- BO3W in P6_3/m, no. 176: r2SCAN+U bulk modulus 66 GPa
- LaSSe in P2_1/c, no. 14: r2SCAN+rVV10 bulk modulus 74 GPa
- F6SrZn2 in P-31m, no. 162: DFT-r2SCAN bulk modulus 75 GPa
- wurtzite manganese mononitride: DFT-r2SCAN bulk modulus 146 GPa; vs experiment: MnN (I4/mmm): bulk modulus = 173 GPa (powder, X-ray diffraction in a diamond anvil cell)
- ordered Cs1.75Rb0.25SnBr1.5Cl4.5 in Cmm2, no. 35: DFT-r2SCAN bulk modulus 12 GPa
- K3As7 in Cmc21: DFT-r2SCAN bulk modulus 13 GPa
- AlLiS4Si in P-42c, no. 112: r2SCAN+rVV10 bulk modulus 11 GPa
- AsCaF2Sc in P3m1, no. 156: DFT-r2SCAN bulk modulus 79 GPa
- ordered LiIn1.75Al0.25GeSb in R3m, no. 160: r2SCAN+rVV10 bulk modulus 49 GPa
- RuO2 (ruthenium dioxide) in Pbcn, no. 60: r2SCAN+rVV10 bulk modulus 257 GPa; vs experiment: RuO2 (phase not stated): bulk modulus = 270 GPa (single crystal, isothermal, K' assumed 4, diamond anvil cell XRD)
- ordered Ga0.5Al0.5Sb in P-4m2, no. 115: r2SCAN+rVV10 bulk modulus 57 GPa
- CuK3O2 in P4_12_12, no. 92: r2SCAN+U bulk modulus 29 GPa